{"compound": "Fe4Co", "space_group": "I4/m", "system": "(110) surface, 4.5 Å film", "method": "DFT (PBE)", "magnetization M [μB/atom]": 2.64}
{"compound": "TaC (tantalum monocarbide)", "system": "(001) slab, ~11 Å thick, outermost Ta replaced by Hf", "method": "DFT (PBEsol)", "density of electronic states g(E) within roughly 0.2 eV on either side of the Fermi level [states/eV per atom]": 0.313}
{"compound": "InGaNAs", "space_group": "R3m, no. 160", "system": "carbon at the nitrogen position (C_N), 25% C-doped", "method": "DFT (PBE)", "length of lattice vector a [Å]": 3.648, "c-axis lattice parameter [Å]": 20.24, "average distance from the dopant site to its 4 nearest neighbors [Å]": 2.138, "volume change per atom [%]": -1.732}
{"compound": "GaAlP2", "space_group": "R3m, no. 160", "system": "neutral aluminum antisite on the phosphorus site (Al_P) (next to 3 Ga and 1 P), 28-atom supercell, elemental reference states", "method": "PET-OMat-S (machine-learned potential)", "E_f [eV]": 1.79}
{"compound": "B1 yttrium antimonide", "method": "DFT (PBE)", "density of electronic states g(E) within roughly 0.2 eV on either side of the Fermi level [states/eV per atom]": 0.146}
{"compound": "LaAgHf2O6", "space_group": "Pmn21, no. 31", "system": "neutral oxygen self-interstitial (O_i), 40-atom supercell, elemental reference states", "method": "DFT (r2SCAN)", "remark": "doubtful: it includes the strain energy of another functional's geometry", "E_f [eV]": 0.85}
{"compound": "Ag4TiS4", "space_group": "I-42m, no. 121", "method": "DFT (PBEsol)", "remark": "doubtful", "CBM effective mass [m_e]": 0.95}
{"compound": "B27-titanium monoboride", "system": "(001) slab, 9.1 Å thick layer", "method": "DFT (PBEsol)", "density of electronic states g(E) within roughly 0.2 eV on either side of the Fermi level [states/eV per atom]": 0.728}
{"compound": "MgCdTe2", "space_group": "R3m, no. 160", "system": "(11-20) slab, 4.6 Å thick layer", "method": "DFT-LDA", "CBM depth below vacuum [eV]": 3.48}
{"compound": "Al2O3 (aluminum oxide)", "space_group": "R3m, no. 160", "experiment": "Al2O3 (R-3c): band gap 8.8 eV", "method": "DFT (PBEsol)", "calculated minimum direct band gap [eV]": 3.858}
{"compound": "HfZr2Se6", "space_group": "P-1, no. 2", "system": "tantalum at the hafnium position (Ta_Hf), 1 in every 4 substituted", "method": "rev-vdW-DF2", "remark": "doubtful: it includes the strain energy of another functional's geometry", "energy of substitution [eV]": 1.95}
{"compound": "body-centered tetragonal indium", "system": "(001) slab, 11.4 Å thick layer", "experiment": "In (I4/mmm): work function 4.12 eV", "method": "DFT (r2SCAN)", "work function φ [eV]": 3.99}
{"compound": "HfZr5N6", "space_group": "P2/m, no. 10", "method": "DFT (PBEsol)", "length of lattice vector a [Å]": 5.566, "unit-cell parameter b [Å]": 3.212, "c-axis lattice parameter [Å]": 7.872}
{"compound": "Sn2SSe", "space_group": "Pmn21, no. 31", "system": "neutral selenium vacancy (V_Se), 32-atom supercell, elemental reference states", "method": "SevenNet-0 (machine-learned potential)", "remark": "doubtful: it includes the strain energy of another functional's geometry", "E_f [eV]": 1.79}
{"compound": "Bi2InSbTe6", "system": "two-dimensional crystal", "method": "DFT (PBEsol)", "remark": "doubtful", "CBM depth below vacuum [eV]": 4.80}
{"compound": "rock-salt indium(III) nitride", "space_group": "Fm-3m, no. 225", "system": "(001) slab, 9.3 Å thick layer", "method": "DFT-LDA", "remark": "doubtful", "work function φ [eV]": 4.65}
{"compound": "Nb3MoN4", "space_group": "Pmm2, no. 25", "method": "DFT (PBEsol)", "formation energy [eV atom⁻¹]": -1.18}
{"compound": "SnGe15", "space_group": "P3m1, no. 156", "system": "arsenic at the germanium position (As_Ge) (site 5 of 15), 1 in every 45 substituted", "method": "DFT (r2SCAN)", "length of lattice vector a [Å]": 4.053, "c-axis lattice parameter [Å]": 26.64, "average distance from the dopant site to its 4 nearest neighbors [Å]": 2.522, "volume change per atom [%]": 0.470}
{"compound": "6H-zinc sulphide", "system": "(10-10) slab, 4.4 Å thick layer", "experiment": "ZnS (phase not stated): ionisation energy 7.5 eV (photothreshold)", "method": "DFT (PBEsol)", "valence band maximum below the vacuum level [eV]": 4.93}
{"compound": "NbW2CN2", "space_group": "P3m1, no. 156", "system": "hafnium at the niobium position (Hf_Nb), 1 in every 4 substituted", "method": "DFT (PBE)", "length of lattice vector a [Å]": 2.934, "c-axis lattice parameter [Å]": 8.644, "average distance from the dopant site to its 6 nearest neighbors [Å]": 2.305, "volume change per atom [%]": 0.837}
{"compound": "beta-Sn", "space_group": "I41/amd", "system": "(110) surface, 10.5 Å film", "experiment": "Sn (I41/amd): mean surface energy 0.68 J/m² (solid at melting point)", "method": "DFT-LDA", "remark": "doubtful: it includes the strain energy of another functional's geometry", "γ_surf [J/m²]": 0.67}
{"compound": "InSe (indium monoselenide)", "space_group": "R3m, no. 160", "experiment": "smallest direct gap 1.35 eV (rhombohedral)", "method": "HSE06@PBE", "calculated minimum direct band gap [eV]": 0.890}
{"compound": "Pt2GeSi", "space_group": "Pmc21", "system": "In substituting for Ge, 1 in 8", "method": "r2SCAN+SOC", "density of electronic states g(E) within roughly 0.4 eV on either side of the Fermi level [states/eV per atom]": 0.231}
{"compound": "GaNb4Se8", "space_group": "F-43m", "system": "neutral Ga-on-Nb antisite, 26-atom cell, from the pure elements", "method": "MACE-MPA-0 (machine-learned potential)", "E_f [eV]": 1.30}